## orthorhombic tridymite (SiO2) (space group C222_1)
r²SCAN results
remark: doubtful
hole mass (harmonic mean over directions): 2.369 m_e

## ordered Bi2S0.5Se0.5Te2 (space group Cm)
r²SCAN+D3(BJ) results
density: 7.504 g/cm³
mean distance to the nearest neighbour: 2.972 Å
lattice constant a: 20.36 Å
lattice constant b: 4.294 Å
lattice constant c: 7.433 Å
β of the conventional cell: 97.06 °

## Rh5PtNi4 (space group P3m1)
HSE12 results
remark: doubtful: the cells may be in different spin or electronic states, so their differences needn't come from the stated change
net magnetic moment: 0.86 μB/atom

## YScAlIn3Te6 (space group C2), C2 order with 47% unlike pairs
r²SCAN results
density: 5.416 g/cm³
mean distance to the nearest neighbour: 2.883 Å
lattice constant a: 15.04 Å
lattice constant b: 13.21 Å
lattice constant c: 7.983 Å
β of the conventional cell: 100.7 °

## TaTi3C2Al2 (space group Pmm2)
PBEsol results
density of states within about 0.2 eV of the Fermi level: 0.795 states/eV per atom

## Li2SiO3 (space group Cmc2_1)
PBEsol results
volume: 9.8 Å³/atom
experiment: volume 9.83 Å³/atom (298 K, diffraction)

## UAl2 (space group Fd-3m), +2% uniaxial strain along [001]
r²SCAN results
remark: doubtful
volume: 19.3 Å³/atom

## HgMnTe2 (space group P3m1)
HSE06 results
remark: not the ground state; doubtful: it includes the strain energy of another functional's geometry
formation energy: -0.47 eV/atom

## ordered Ag2Si0.5Ge0.5S3 (space group P1)
PET-OMat-S (machine-learned potential) results
bulk modulus: 50 GPa

## Heusler SnCo2Mn
r²SCAN+SOC results
density of states within about 0.2 eV of the Fermi level: 0.454 states/eV per atom
largest spin moment on one atom: 3.459 μB
largest orbital moment on one atom, in size: 0.028 μB
experiment: ordered moment 3.6 μB (L2_1, for Mn)

## NaClF6 (space group R-3m)
LDA results
hole mass (harmonic mean over directions): 3.358 m_e

## In2O3 (space group C2/m), -1.5% biaxial strain in the (001) plane
r²SCAN results
longest distance from In to its first shell of neighbours: 2.445 Å
strain normal to the (001) plane: 1.317 %